formula	space group	system	observed	theory	remark	result
rubidium vanadium chloride (RbVCl3)	P63/mmc	+1.5% biaxial strain in the (0001) plane	unstrained RbVCl3 (P63/mmc): ordered moment 2.3 μB (for V, extrapolated to 0 K)	PBE	-	maximum local spin moment 2.607 Bohr magnetons; elastic strain energy 0.865 meV atom⁻¹; mean biaxial stress (tension positive) 0.455 GPa
O2Si	Ima2	+0.5% biaxial strain in the (001) plane	O2Si (amorphous): electron mass 0.5 m_e (film, tunnelling effective mass, thermally grown thin oxide, Fowler-Nordheim tunnelling)	PBE+D3	-	electron effective mass 0.60 m₀
chalcopyrite AgGaSe2	I-42d	-1.6% uniaxial strain along [100]	unstrained AgGaSe2 (I-42d): band gap 1.8 eV (powder, optical band gap)	PBE0@PBE	-	calculated energy gap 1.91 eV
IP2S4Sc	P4/mmm	at 6 GPa	-	PBEsol	-	cell volume per atom 21.8 Å³ per atom
Hf4CN2	I4/mmm	-	-	PBEsol	-	cell length a 4.516 angstrom; c 9.177 angstrom; theoretical density 13.38 g/cm^3; mean nearest-neighbor separation 2.231 angstrom
strontium titanium lanthanum oxide (Sr2TiLaO6)	Fm-3m	-	-	MACE-MPA-0 (machine-learned potential)	-	cell volume per atom 15.6 Å³ per atom
ZrOSe	F-43m	-	-	HSE03	-	calculated energy gap 1.75 eV
NbSSe	-	two-dimensional (2D) nanosheet	-	PBEsol	-	lowest q = 0 optical phonon frequency ν_opt (minus sign if imaginary) 159.8 cm-1
chromite (Cr2FeO4)	-	+2% biaxial strain in the (001) plane	unstrained Cr2FeO4 (Fd-3m): density 5.08 g/cm³	PBEsol	-	theoretical density 5.173 g/cm^3; mean nearest-neighbor separation 1.966 angstrom; shortest Fe–X distance (X in the first shell) 1.963 angstrom; maximum first-shell Fe–neighbour separation r_max 1.963 angstrom; strain component in the direction normal to (001) -2.325 %
intermetallic PtAg	Pm-3m	-	-	TPSS	-	cell volume per atom 16.2 Å³ per atom
alpha-KHF2	I4/mcm	-	-	HSE06+D3(BJ)	-	calculated Eg^dir 9.377 eV
cubic CaO3Ti	Pm-3m	-	CaO3Ti (Pnma): volume 11.18 Å³/atom (298 K, diffraction)	LDA	-	cell volume per atom 11.1 Å³ per atom
MgIn	P4/mmm	+2% biaxial strain in the (110) plane	-	PBE	-	lowest q = 0 optical phonon frequency ν_opt (minus sign if imaginary) 106.5 cm-1
strontium calcium fluoride (SrCa2F6)	I4/mmm	-	-	PET-OMAD-S (machine-learned potential)	-	cell volume per atom 14.1 Å³ per atom
AsGaInP	P-4m2	+0.75% biaxial strain in the (001) plane	-	LDA	-	harmonic mean of the directional hole effective masses 0.064 m₀; elastic strain energy 0.858 meV atom⁻¹; mean biaxial stress (tension positive) 0.776 GPa
yttrium tantalum oxide (YTaO4)	P21/c	-	-	r²SCAN	-	harmonic mean of the directional hole effective masses 3.210 m₀
MnCo3	P63/mmc	-	Co0.75Mn0.25 (alloy, Fm-3m): saturation moment per atom 0.5 μB (magnetisation)	PBEsol	doubtful: the run may have ended in a false, metastable or unconverged electronic or spin state	magnetization M 0.50 μ_B/atom
intermetallic Ag2Co3	R-3m	-	-	r²SCAN	doubtful: it includes the strain energy of another functional's geometry	formation energy 0.26 eV atom⁻¹
molybdenum rhenium sulfide (Mo3ReS8)	P-6m2	-3.6% biaxial strain in the (0001) plane, other dimensions held	-	GFN1-xTB (tight binding)	doubtful: it relaxed to a cell whose proportions differ from the given one's by over 8%	density of states within about 0.4 eV of the Fermi energy 0.246 states/eV per atom; elastic strain energy 29.74 meV atom⁻¹; mean biaxial stress (tension positive) -7.753 GPa
NaLaTiNbO6	F-43m	-	-	PBE	doubtful: it includes the strain energy of another functional's geometry	formation energy -2.89 eV atom⁻¹
RhCo4Ni	P3m1	+0.75% uniaxial strain along [1-100]	-	PBEsol	-	cell length a 2.529 angstrom; c 12.10 angstrom; theoretical density 9.890 g/cm^3; mean nearest-neighbor separation 2.446 angstrom; shortest Rh–X distance (X in the first shell) 2.510 angstrom; maximum first-shell Rh–neighbour separation r_max 2.593 angstrom
intermetallic Zn2Al3	C2/m	-1% biaxial strain in the (100) plane	-	MACE-MPA-0 (machine-learned potential)	-	elastic strain energy 0.454 meV atom⁻¹; mean biaxial stress (tension positive) -0.441 GPa
tantalum arsenide (TaAs)	I41md	-	-	PBEsol	-	elastic constant C44 90.25 GPa
C2N3Nb3Zr2	I4mm	-	-	PBE	-	density of states within about 0.2 eV of the Fermi energy 0.375 states/eV per atom